First-principles data

## PbBr2 [Cmce], sheet, 1 layer
LDA results
computed E_gap: 2.57 eV
lab value: bulk PbBr2 (Pnma): band gap = 4.1 eV (8 K, two-photon excitation spectroscopy)

## trigonal Ga2CO(11-20) surface [#156], 6.6 Å slab
PW91 results
computed E_gap: 0.00 eV

## monoclinic I3ClF12 [#8]
LDA results
computed E_gap: 1.18 eV

## orthorhombic ScBiO2Se [#63]
GW (G0W0 from PBE) results
computed E_gap: 2.00 eV

## orthorhombic Sr2HfO4(010) surface [#55], 5.2 Å slab
PBE0@PBE results
computed E_gap: 4.65 eV

## brucite MgH2O2, 2D form, 3 monolayers
r²SCAN+D4 results
computed E_gap: 4.14 eV

## ZrSnSi2SO7 [Cm]
SCAN results
computed E_gap: 2.23 eV

## fcc hafnium metal(110) surface, 18.7 Å slab
rSCAN results
computed E_gap: 0.00 eV
lab value: bulk Hf (hcp, P63/mmc): band gap = 0 eV (a metal, no gap)

## trigonal S (elemental sulfur) [#152]
HSE06 results
computed E_gap: 2.78 eV
lab value: S (Fddd): band gap = 2.65 eV (298 K)

## zincblende cadmium(II) selenide(110) surface [#216], 12.9 Å slab
PBE0@PBE results
computed E_gap: 2.65 eV
lab value: bulk CdSe (sphalerite, F-43m): band gap = 1.7 eV (300 K, direct)

## NaCl-type thallium monobromide(110) surface, 18.6 Å slab
HSE06@PBE results
computed E_gap: 2.86 eV
lab value: bulk TlBr (cubic, Pm-3m): band gap = 2.64 eV (4.2 K)

## chalcopyrite silver aluminium diselenide [#122]
r2SCAN results
computed E_gap: 1.79 eV
lab value: band gap = 2.55 eV

## chalcopyrite silver thioaluminate
HSE06 results
computed E_gap: 3.13 eV
lab value: band gap = 3.13 eV (chalcopyrite)

## CaF2-type nickel disilicide(111) surface, 6.2 Å slab
LDA (VWN) results
computed E_gap: 0.00 eV

## monoclinic Zr2Si2SO7 [#8]
HSE06@PBE results
computed E_gap: 4.44 eV

## trigonal In3Al2GaP3As3 [#157]
PBE+D3(BJ) results
computed E_gap: 0.51 eV

## trigonal In3AlGa2P3As3 [#157]
HSE06 results
computed E_gap: 0.80 eV

## cubic BaPbSn2O6 [#225]
PBE results
computed E_gap: 0.84 eV

## GeSb2Se2Te2 [R3m]
HSEsol results
remark: doubtful: the step to a band edge, which was taken from another method's bands, may not hold here
computed E_gap: 0.32 eV

## Al3BN4, sheet
PBE results
computed E_gap: 2.92 eV

## monoclinic BiSbTe3 [#12], 2D form, 2 monolayers
HSE06@PBE results
computed E_gap: 0.72 eV

## TaNSe [P21/c], (001) surface, 11.2 Å film
PBEsol results
computed E_gap: 0.17 eV

## orthorhombic ordered Sn0.75Si0.25O2 [#47]
HSE06@PBE results
computed E_gap: 2.58 eV

## zincblende gallium monophosphide(110) surface [#216], 7.8 Å slab
HSE06@PBE results
computed E_gap: 1.96 eV
lab value: GaP (F-43m): band gap = 2.25 eV (p-type)

## tetragonal Li3Cl2I(100) surface [#139], 9.7 Å slab
PBEsol results
remark: doubtful: the cell's symmetry or starting geometry may have kept it from a lower structure
computed E_gap: 3.01 eV

## wurtzite indium mononitride(10-10) surface [#186], 12.3 Å slab
HSE06 results
computed E_gap: 0.91 eV
lab value: bulk InN (wurtzite, P63mc): band gap = 0.7 eV (298 K, approximate)

## monoclinic ordered Ge0.5Si0.5O2(100) surface [#4], 4.4 Å slab
PBE results
computed E_gap: 4.18 eV

## orthorhombic YScAl2N4 [#25]
PBE results
computed E_gap: 0.86 eV

## Cs4Ag3AuO4 [Fmm2]
PBE+D3(BJ) results
computed E_gap: 1.48 eV

## tetragonal Pb2MoWO8 [#82]
LDA+U results
computed E_gap: 2.63 eV

## alpha-PbO2-type germanium(IV) oxide
HSE06 results
computed E_gap: 3.94 eV
lab value: GeO2 (amorphous): optical gap = 5.6 eV (absorption edge, fused glass)

## Sc2InN3, (001) film, about 10 Å thick ({110} on the underlying cubic axes)
HSE06 results
computed E_gap: 1.61 eV